Calculations on chalcostibite copper antimony disulphide (under 4 GPa pressure) with PET-OMat-S (machine-learned potential) yield a cell volume per atom of 19.8 Å³/atom. In experiments on CuSbS2 (Pnma) at ambient pressure, the volume is 20.70 Å³/atom (diffraction). Calculations on monoclinic Au4Ta (C2/m) with SevenNet-l3i5 (machine-learned potential) (remark: doubtful: it relaxed to a cell whose proportions differ from the given one's by over 8%) yield a cell volume per atom of 17.8 Å³/atom. Calculations on cubic Au3Ru (Pm-3m) with BEEF-vdW yield a cell volume per atom of 17.5 Å³/atom. Calculations on trigonal potassium hexafluoropalladate(IV) (P-3m1) with vdW-DF2 yield a cell volume per atom of 15.5 Å³/atom. As measured, it has a volume of 14.68 Å³/atom (diffraction). With DFT-PBEsol, we obtain for hexagonal Mo3N4W (P-6m2) (uniaxially strained by -1.6% along [11-20]) a cell volume per atom of 9.9 Å³/atom. With DFT (r2SCAN), we obtain for rhombohedral CuLaO3 (R-3c) (uniaxially strained by +2.4% along [11-20]) a cell volume per atom of 11.5 Å³/atom. In the lab, unstrained CuLaO3 (R-3c) shows a volume of 11.54 Å³/atom (diffraction). Calculations on Ga2AlN2P (Imm2) with r2SCAN+D4 yield a cell volume per atom of 13.6 Å³/atom. Calculations on rhombohedral Hg4SSe2Te (R3m) with MS1 yield a cell volume per atom of 29.9 Å³/atom. With r2SCAN+D3(BJ)+SOC, we obtain for tetragonal AlCaZn3 (I4mm) (under 2 GPa pressure) a cell volume per atom of 18.1 Å³/atom. Calculations on rhombohedral Al3InP2Sb2 (R3m) (+0.5% isotropic strain within the (0001) plane) with PBEsol+D3(BJ)+SOC yield a cell volume per atom of 25.3 Å³/atom. Calculations on orthorhombic In2LaNiSi (Imm2) with hybrid DFT (HSE06) yield a cell volume per atom of 21.2 Å³/atom. With DFT (r2SCAN), we obtain for Hf2TiInC (P4/mmm) a cell volume per atom of 17.2 Å³/atom. Calculations on Zn6ZrO8 (Fm-3m) with r2SCAN+D3(BJ) yield a cell volume per atom of 10.6 Å³/atom. With WC, we obtain for VMoIrRh (Pmmm) a cell volume per atom of 14.0 Å³/atom. With rVV10, we obtain for AsNS2F6 (C2/m) (at 1 GPa) a cell volume per atom of 14.9 Å³/atom. With DFT-PBEsol, we obtain for Sn3Se4 (C2/m) a cell volume per atom of 27.3 Å³/atom. With DFT (r2SCAN), we obtain for monoclinic As2Ba (P21/m) a cell volume per atom of 29.3 Å³/atom. In the lab, As2Ba (Pc) shows a volume of 28.99 Å³/atom (diffraction). With DFT (r2SCAN), we obtain for orthorhombic Al5MoTi2 (Pmm2) a cell volume per atom of 15.5 Å³/atom. With TM, we obtain for C54-titanium disilicide a cell volume per atom of 13.7 Å³/atom. In the lab, it shows a volume of 14.14 Å³/atom (diffraction). Calculations on orthorhombic Si11Sn (Pmm2) with DFT-PBEsol yield a cell volume per atom of 21.1 Å³/atom. With DFT (r2SCAN), we obtain for AuCd-type NbPt (uniaxially strained by +1.6% along [001]) a cell volume per atom of 16.3 Å³/atom. With DFT (r2SCAN), we obtain for MoAu6Zn (P4/mmm) a cell volume per atom of 17.3 Å³/atom. With r2SCAN+SOC, we obtain for rhombohedral GaIn3P3Sb (R3m) (uniaxially strained by -3% along [1-100]) a cell volume per atom of 26.1 Å³/atom. With DFT-PBEsol, we obtain for tetragonal AlZr2 (I4/mcm) a cell volume per atom of 20.4 Å³/atom. With r2SCAN+rVV10, we obtain for orthorhombic stannous telluride (Pnma) (under 2 GPa pressure) a cell volume per atom of 30.1 Å³/atom. Experimentally, SnTe (Fm-3m) at ambient pressure has a volume of 31.55 Å³/atom (diffraction). Calculations on trigonal CuPdSb2 (P-3m1) with SevenNet-l3i5 (machine-learned potential) yield a cell volume per atom of 20.3 Å³/atom. Calculations on LiS8 (P-1) (at 1.5 GPa) with r2SCAN+D3(BJ) yield a cell volume per atom of 19.7 Å³/atom. With vdW-DF3-opt1, we obtain for rhombohedral tetraindium triselenide (R-3m) a cell volume per atom of 25.8 Å³/atom. Calculations on tetragonal F5PdRb2 (P4/mmm) (under 7.5 GPa pressure) with DFT (r2SCAN) yield a cell volume per atom of 15.7 Å³/atom. With PET-OMat-S (machine-learned potential), we obtain for orthorhombic CTa2Zr (Cmmm) (+1% isotropic strain within the (001) plane) a cell volume per atom of 16.7 Å³/atom. Calculations on B2 YZn (Pm-3m) with DFT (LDA) yield a cell volume per atom of 20.9 Å³/atom. When it is measured, the volume is 22.56 Å³/atom (diffraction). Calculations on cubic GaLiRh2 (Fm-3m) with DFT-PBEsol yield a cell volume per atom of 12.6 Å³/atom.